Simulation summary

Li2Zn3 in P-3m1 | PBEsol | lowest optical phonon at the zone centre (negative if imaginary): 17.50 cm⁻¹
W$_{6}$MoRh in Cmmm | PBEsol | bulk modulus: 310 GPa
hexagonal CdS, -1.5% axial strain in the [1-100] direction | r²SCAN | volume: 25 Å³ per atom; vs measured: unstrained CdS (P63mc): volume 25.12 Å³/atom (diffraction)
TiO$_{2}$ in I4/mmm | HSE06 | theoretical smallest direct gap: 5.028 eV; vs measured: TiO2 (anatase, I41/amd): smallest direct gap 3.5 eV
TiW$_{3}$S$_{6}$Te$_{2}$ in P3m1 | HSE06+D3(BJ) | theoretical band gap: 0.0 eV
TiNiAs in P6$_{3}$/mmc, with the lattice vectors of HfNiAs | HSE06 | density of states within about 0.2 eV of the Fermi level: 0.466 states/eV per atom | spin polarisation near the Fermi level: 17.96 % | largest spin moment on one atom: 0.128 μB
chalcopyrite GaAlN$_{2}$ | HSE06 (remark: doubtful: it includes the strain energy of another functional's geometry) | energy relative to the P-4m2 structure: -2.17 meV/atom
Ga$_{2}$AlBAs$_{4}$ in R3m | rMS-RPBEl (remark: doubtful: the gap is so narrow that the bands may be inverted) | hole mass (harmonic mean over directions): 0.128 m_e
Li$_{2}$Nb$_{2}$Se$_{3}$S in P3m1 | r²SCAN | lowest optical phonon at the zone centre (negative if imaginary): 48.02 cm⁻¹
Ba$_{4}$AuZn in P4/mmm, with the lattice vectors of Ba$_{4}$CuZn | r²SCAN | mean distance to the nearest neighbour: 3.442 Å | mean distance from the Au site to its 8 nearest neighbours: 3.427 Å
MgPbHg$_{2}$S$_{4}$ in Cm | r²SCAN | lowest optical phonon at the zone centre (negative if imaginary): 19.30 cm⁻¹
TiNi2 in Fd-3m | LDA (VWN) | density of states within about 0.2 eV of the Fermi level: 1.389 states/eV per atom
Ga5P4Sb in Cm | MACE-MPA-0 (machine-learned potential) | volume: 22 Å³ per atom
Sr$_{2}$Au in Fm-3m | N12 (remark: without LO-TO splitting) | highest zone-center phonon: 116 cm⁻¹
Mg$_{4}$TeSe$_{3}$ in Pm-3m | r2SCAN-L | theoretical band gap: 1.7 eV
LiZrPdAl in F-43m | PBEsol (remark: without LO-TO splitting) | highest zone-center phonon: 411 cm⁻¹
cotunnite (PbCl$_{2}$), under an applied pressure of 8 GPa | HSE06 | theoretical band gap: 4.5 eV; vs measured: PbCl2 (Pnma): band gap 4.86 eV (probably a direct gap, at an unstated temperature, from optical spectra, on microcrystals embedded in NaCl)
BaZrN$_{2}$ in P4/nmm, under an applied pressure of 8 GPa | r²SCAN | static dielectric constant: 24
MgAlIn$_{2}$ in I-4m2, (001) in-plane biaxial strain of +3% | HSE06 | mean in-plane stress, positive in tension: 2.655 GPa
LaAu$_{2}$Pb$_{2}$ in I4/mmm | RPA@r2SCAN | formation energy: -0.3 eV per atom
MnSi2 in P6422 | optPBE-vdW | lowest optical phonon at the zone centre (negative if imaginary): 115.7 cm⁻¹
SrCd$_{5}$ in P6/mmm | SOGGA11 (remark: doubtful: it relaxed to a cell whose proportions differ from the given one's by over 8%; without LO-TO splitting) | highest zone-center phonon: 122 cm⁻¹
Zr2Si in I4/mcm, -1.6% biaxial strain in the (001) plane | PET-OMat-S (machine-learned potential) | energy relative to the unstrained cell: 7.254 meV/atom | mean in-plane stress, positive in tension: -3.826 GPa
Ba$_{4}$ClF$_{7}$ in Pm | r²SCAN | density: 4.821 g/cm³ | mean distance to the nearest neighbour: 2.621 Å | lattice constant a: 6.914 Å | lattice constant b: 4.213 Å | lattice constant c: 8.487 Å | β of the conventional cell: 90.11 °
LaPtIrP$_{2}$ in I-4m2 | SCAN | volume: 18 Å³ per atom
Y4Si3Ge in Cm | MACE-MPA-0 (machine-learned potential) (remark: without LO-TO splitting) | highest zone-center phonon: 280 cm⁻¹
YIrGa$_{5}$ in P4/mmm | HSE06 | elastic constant C33: 177.3 GPa | elastic constant C44: 48.48 GPa | Poisson's ratio (Hill average): 0.267 | longitudinal speed of sound in a polycrystal: 4.547 km/s | transverse speed of sound in a polycrystal: 2.563 km/s | elastic Debye temperature: 322.8 K
TlLi2AsSe4 in I-42m | PBEsol | theoretical band gap: 0.7 eV
MgZn$_{2}$F$_{6}$ in P-31m, under an applied pressure of 8 GPa | r²SCAN (remark: without LO-TO splitting) | highest zone-center phonon: 531 cm⁻¹
Mg4ZnAl in I422 | PBEsol | bulk modulus: 48 GPa
GeO$_{2}$ in Cc | PBEsol (remark: without LO-TO splitting) | highest zone-center phonon: 963 cm⁻¹; vs measured: GeO2 (rutile-type, P42/mnm): highest zone-centre phonon 873 cm⁻¹ (300 K, micro-Raman spectroscopy)
BaO2 in Cmcm, -3.6% uniaxial strain along [010], other dimensions held | GAM (remark: doubtful: it relaxed to a cell whose proportions differ from the given one's by over 8%) | energy relative to the unstrained cell: 4.960 meV/atom | uniaxial stress, positive in tension: -1.755 GPa